Formula, Space group, System, experiment, Theory, Calculated VBM–CBM gap [eV]
GeHf2N4, "P21/m, No. 11", -, -, DFT (PBE), 1.45
rock-salt BaSe, "Fm-3m, No. 225", -, band gap 3.7 eV, HSE06 hybrid DFT, 2.92
NbMo3Se8, "Pmm2, No. 25", (001) plane strained biaxially by -0.75%, -, vdW-DF2, 0.00
AlN, -, (10-10) plane strained biaxially by -2.4%, "unstrained AlN (wurtzite, P63mc): band gap 6.2 eV (300 K, direct)", DFT (PBEsol), 4.24
Ag5PS4I2, "Amm2, No. 38", "under biaxial strain of +2% in the (001) plane, other dimensions fixed", -, HSE06@PBE, 2.01
spinel NiCo2S4, -, (001) plane strained biaxially by -0.75%, "unstrained NiCo2S4 (spinel, Fd-3m): band gap 0 eV (metallic, no gap)", DFT (PBEsol), 0.00
PdNi2, "I4/mmm, No. 139", -, -, DFT (PBE), 0.00
BaSi6N8, Imm2, -0.5% biaxial strain in the (100) plane, -, HSE06@PBE, 4.60
ordered Cd0.25Zn0.75O, "P3m1, No. 156", "under biaxial strain of +1.5% in the (0001) plane, other dimensions fixed", "Cd0.25Zn0.75O (alloy, P63mc): band gap 2.46 eV (film, near-band-edge luminescence)", HSE06@PBE, 1.72
SnCdO2, "Pm, No. 6", external pressure of 1.5 GPa, -, HSE06 hybrid DFT, 0.57
ScBa2TaO6, "Pmm2, No. 25", -, "ScBa2TaO6 (Fm-3m): band gap 4.66 eV (powder, diffuse reflectance)", DFT (PBEsol), 1.15
YPbPO, P4/mmm, -, -, DFT-LDA, 0.00
rock-salt MgSe, -, -, "MgSe (zinc blende, F-43m): band gap 4.05 eV (300 K)", PBE0@PBE, 3.39
ordered In1.5Al0.5BN3, "Cm, No. 8", -, -, r2SCAN meta-GGA, 1.02
Ge3SSeTe, "P3m1, No. 156", "under biaxial strain of -2.25% in the (11-20) plane, other dimensions fixed", -, DFT-LDA, 0.00
PbZrO3, "Amm2, No. 38", uniaxially strained by -2.4% along [100], -, HSEsol, 3.60
ordered Hf0.5Zr0.5O2, "P4/mmm, No. 123", -, -, GW (G₀W₀@PBE), 4.88
MnS2, "Pnnm, No. 58", "under biaxial strain of +4.5% in the (001) plane, other dimensions fixed", unstrained MnS2 (Pa-3): band gap 2.0 eV (approximate value quoted from Zhou et al.), RPBE, 0.00
NiO, -, "two-dimensional crystal, in-plane uniaxial ε = +0.8%, ⊥ shortest lattice translation", -, DFT (PBE), 0.00
Sr2HfSnO6, I4/m, -, -, DFT (PBE), 4.26
InAl2P3, I-4m2, on the lattice of InAl2As3, -, GW (G₀W₀@PBEsol), 2.07
BaSc2ZrO6, "P4/mmm, No. 123", -, -, HSE03, 2.22
ordered W0.25Mo0.75Te2, "Pmm2, No. 25", (010) plane strained biaxially by -0.8%, -, HSE06@PBE, 1.12
PdTa2S4Se2, -, "two-dimensional crystal, in-plane strain: +0.5%, biaxial", -, DFT (PBE), 0.00